Simulation summary

Q: What does PBE+U give for MoNiEu$_2$O$_6$ (space group Fm-3m, #225)?
A: The cell volume per atom is 12.6 Å³ per atom.

Task: estimate the GGA-PBEsol result for MoTaHfC$_3$ (space group P-3m1, #164) (P = 20 GPa).
Answer: cell volume per atom 10.5 Å³ per atom

Task: estimate the GGA-PBE result for ordered Ni$_2$Si$_{0.25}$Ge$_{0.75}$ (space group P-6m2, #187).
Answer: cell volume per atom 11.7 Å³ per atom

Q: What does PBE+D3(BJ) give for ScSbS$_3$ (space group C2/m, #12)?
A: The cell volume per atom is 20.8 Å³ per atom.

Q: What does DFT-LDA give for ordered In$_{0.5}$Ga$_{0.5}$Se$_{0.5}$Te$_{0.5}$ (space group P-6m2, #187) ((0001) biaxial strain, ε = +1%)?
A: The cell volume per atom is 28.8 Å³ per atom.

Task: estimate the GGA-PBE result for K4GeCS6 (space group P-62m).
Answer: cell volume per atom 29.3 Å³ per atom

Task: estimate the MACE-MPA-0 (machine-learned potential) result for Cu2FeSnSe4 (space group Fmm2).
Answer: cell volume per atom 23.6 Å³ per atom

Task: estimate the SevenNet-l3i5 (machine-learned potential) result for V$_2$Ni (space group Fm-3m, #225).
Answer: cell volume per atom 14.2 Å³ per atom

Q: What does Stillinger-Weber (force field) give for Zn4Se2TeS (space group Fmm2)?
A: The cell volume per atom is 23.5 Å³ per atom.

Q: What does GGA-PBE give for ordered TaWGe$_{0.5}$Si$_{3.5}$ (space group Imm2, #44)?
A: The cell volume per atom is 14.4 Å³ per atom.

Task: estimate the DFT-LDA result for Na$_2$H$_2$OTe (space group Pm, #6).
Answer: cell volume per atom 17.4 Å³ per atom

Q: What does non-SCC DFTB (tight binding) give for beta-quartz SiO$_2$ ((0001) biaxial strain, ε = +3%)?
A: The cell volume per atom is 13.3 Å³ per atom.
When unstrained SiO2 (P6222) is measured, the volume is 13.23 Å³/atom (diffraction).